Computed values

- Cd2SSe (P-4m2), +3.6% shear strain between [100] and [001]: PBE0@PBE computed band gap 2.3 eV
- 2H-WSe2 (P63/mmc), at 0.5 GPa: PBEsol0 computed band gap 1.9 eV [observed: WSe2 (P63/mmc): band gap 1.2 eV (n-type)]
- ZrFeAuIn (No. 99): PBEsol computed band gap 0.0 eV
- YAsSe2Te, sheet: GLLB-SC computed band gap 1.7 eV
- cinnabar cadmium telluride (No. 152): GW (G₀W₀@PBE) (remark: doubtful: the step to a band edge, which was taken from another method's bands, may not hold here) computed band gap 0.7 eV [observed: CdTe (F-43m): band gap 1.49 eV (300 K)]
- pyrargyrite silver thioantimonite (No. 161), +2.4% biaxial strain in the (0001) plane: HSE06@PBE computed band gap 1.2 eV [observed: unstrained Ag3SbS3 (R3c): band gap 1.9 eV (approximate)]
- Ta2WCN2 (Amm2), +2.4% biaxial strain in the (100) plane, other dimensions held: r2SCAN computed band gap 0.0 eV
- InGa2B2N5 (I-4m2): PBEsol computed band gap 1.6 eV
- tin monoxide (SnO), free-standing 2D crystal, +4.8% uniaxial strain along a shortest lattice vector, other dimensions held: HSEsol computed band gap 3.6 eV
- H2ZnSO5 (P-1): HSE06@PBE computed band gap 6.6 eV
- lead hafnate (PbHfO$_3$) (No. 221), on the lattice of PbTiO3: HSE06 computed band gap 3.5 eV [observed: unstrained PbHfO3 (perovskite, Pbam): band gap 3.4 eV (optical measurement)]
- ordered CdSe$_{0.5}$Te$_{0.5}$ (No. 156), +0.8% biaxial strain in the (0001) plane: HSE06 computed band gap 1.2 eV
- rhombohedral antimony (No. 166), at 6 GPa: LDA computed band gap 0.0 eV [observed: Sb (amorphous) at ambient pressure: band gap 0.1 eV]
- rutile titanium dioxide: PBEsol computed band gap 1.8 eV [observed: band gap 3.0 eV (rutile, direct)]
- ordered Cd$_{0.25}$Zn$_{0.75}$S$_{0.5}$Se$_{0.5}$ (No. 156), +2.4% uniaxial strain along [1-100]: r2SCAN0 computed band gap 2.7 eV
- InGa$_2$N$_3$ (No. 44): PBE computed band gap 0.6 eV
- CdIn$_2$GeO$_6$ (No. 187): optB88-vdW computed band gap 0.0 eV
- YGaAl$_2$O$_6$ (No. 155), +1% biaxial strain in the (0001) plane: PBE computed band gap 2.5 eV
- ordered In$_{0.5}$Ga$_{0.5}$N (No. 156), -1.5% uniaxial strain along [11-20], other dimensions held: GW (G₀W₀@PBE) computed band gap 0.9 eV [observed: In0.5Ga0.5N (alloy, wurtzite, P63mc): band gap 1.75 eV (film, 295 K, optical absorption)]
- tetragonal zirconia, +2.4% uniaxial strain along [110]: PBEsol computed band gap 3.7 eV [observed: unstrained ZrO2 (tetragonal, P42/nmc): band gap 5.8 eV]
- ordered GeS$_{0.5}$Se$_{0.5}$ (No. 31), at 1.5 GPa: PBE0@PBE computed band gap 2.1 eV [observed: GeS0.5Se0.5 (alloy, Pnma) at ambient pressure: band gap 1.38 eV (polarised absorption and photoreflectance)]
- Zn$_2$PI, free-standing 2D crystal: PBE0@PBE computed band gap 2.8 eV
- PrAlGe (No. 109): LDA computed band gap 0.0 eV
- PbTiO3 (P4mm): PW91 computed band gap 1.6 eV